DFT results

DFT-PBEsol gives La$_4$Pd$_2$Zn$_2$BC (I4/mmm) ([100] axis strained uniaxially by -2.4%) an atomic volume of 22 Å3/atom.

r2SCAN+D3(BJ) gives trigonal ZrNb2ReS8 (#156) (remark: doubtful) an atomic volume of 20 Å3/atom.

DFT-HSE06 predicts that Y2SbO2 (I4/mmm) has an atomic volume of 20 Å3/atom.

DFT-PBEsol gives Ca4Sn6AlZn (P1) an atomic volume of 26 Å3/atom.

AM05 predicts that Sn$_2$Te$_2$SeS (Pm) has an atomic volume of 30 Å3/atom.

DFT-PBEsol predicts that ScZrN (P-6m2) has an atomic volume of 15 Å3/atom.

PET-OMat-S (machine-learned potential) gives VCo3Al2 (P4/mmm) an atomic volume of 12 Å3/atom.

vdW-DF-C09 gives Hg$_2$Zn$_3$SSe$_4$ (R3m) an atomic volume of 24 Å3/atom.

r2SCAN+D3(BJ)-ATM predicts that Sc$_2$ZnGeN$_4$ (I-4) has an atomic volume of 13 Å3/atom.

r2SCAN+D3(BJ) gives Cu2ZnSiSSe3 (Cm) (-0.8% biaxial strain in the (001) plane) an atomic volume of 20 Å3/atom.

DFT-PBEsol gives Zr$_4$C$_2$SbP (P-6m2) an atomic volume of 16 Å3/atom.

rVV10 gives orthorhombic ZrGeS3Se (#36) an atomic volume of 23 Å3/atom.

DFT-PBEsol predicts that AlTaO$_4$ (Cmmm) has an atomic volume of 10 Å3/atom. As measured, AlTaO4 (C2/m) has a volume of 11.73 Å³/atom (diffraction).

rVV10 predicts that Hf2TiSe4S2 (C2/m) has an atomic volume of 24 Å3/atom.

MS0 gives Mg$_3$Pt$_2$Au (P4/mmm) an atomic volume of 16 Å3/atom.

DFT-r2SCAN predicts that Pt$_2$InSn (P4/mmm) has an atomic volume of 18 Å3/atom.

DFT-HSE06 predicts that Cd$_4$SnSe$_5$ (I4/mmm) ([110] axis strained uniaxially by -1%) has an atomic volume of 24 Å3/atom.

AM05 gives LiRu$_2$B$_2$ (P4/mbm) an atomic volume of 9 Å3/atom.

DFT-HSE06 predicts that Ta$_3$AlC$_2$ (P6$_3$/mmc) ([1-100] axis strained uniaxially by +1%) has an atomic volume of 13 Å3/atom. In experiments on unstrained Ta3AlC2 (P63/mmc), the volume is 13.18 Å³/atom (293 K, diffraction).

DFT-HSE06 predicts that PtPd$_2$Al (I4/mcm) has an atomic volume of 15 Å3/atom.

rVV10 predicts that CdI2-type VI$_2$ ([1-100] axis strained uniaxially by +1.5%) has an atomic volume of 32 Å3/atom.

r2SCAN+rVV10 gives Cu$_3$Si (I4/mmm) an atomic volume of 12 Å3/atom.

GFN1-xTB (tight binding) gives Al$_6$As$_5$Sb (P3m1) (biaxially strained by +3% in the (0001) plane) an atomic volume of 23 Å3/atom.

DFT-PBEsol gives Au3AlGa2O6 (C2/m) an atomic volume of 12 Å3/atom.